{"formula": "AgTlTe₂", "sg": "I4̄m2, No. 119", "xc": "DFT (r2SCAN)", "ΔHf [eV atom⁻¹]": -0.1, "observed": "formation enthalpy -71.51 kJ/mol (298 K, EMF)"}